Simulation summary

Q: What does PBE give for MoRu in P6̄m2 (under biaxial strain of -3.6% in the (0001) plane, other dimensions fixed)?
A: The lowest optical phonon at the zone centre (negative if imaginary) is 147.0 cm⁻¹.

Task: estimate the PBEsol result for Co₂FeNi in Cmmm.
Answer: net moment 1.65 μB per atom

Q: What does MACE-MPA-0 (machine-learned potential) give for O₈SiTiZr₂ in I4̄m2 (+1% (001) biaxial strain)?
A: The energy relative to the unstrained cell is 2.299 meV/atom and the mean in-plane stress, positive in tension is 2.990 GPa.

Task: estimate the PBE result for Al₃Cu₂ in P3̄m1 (-1.6% (0001) biaxial strain).
Answer: lattice constant a 4.076 Å, lattice constant c 5.081 Å, density 4.726 g/cm³, mean distance to the nearest neighbour 2.479 Å, shortest distance from Cu to its first shell of neighbours 2.476 Å and longest distance from Cu to its first shell of neighbours 2.870 Å
When unstrained Al3Cu2 (P-3m1) is measured, a = 4.106, c = 5.094 Å (powder).

Q: What does PBE give for a sheet of MoSSe (-0.75% uniaxial strain in its plane, at right angles to a shortest lattice vector) (remark: doubtful)?
A: The electron affinity is 4.40 eV.

Task: estimate the GW (G0W0 from PBE) result for Cl₂Li₅PS₄ in Amm2.
Answer: theoretical smallest direct gap 4.755 eV

Task: estimate the rVV10 result for F₂HfMoN₂ in P4̄m2.
Answer: energy of formation -1.70 eV per atom

Task: estimate the PBEsol result for InNbO4 in P-4m2.
Answer: mean electron mass 0.69 electron masses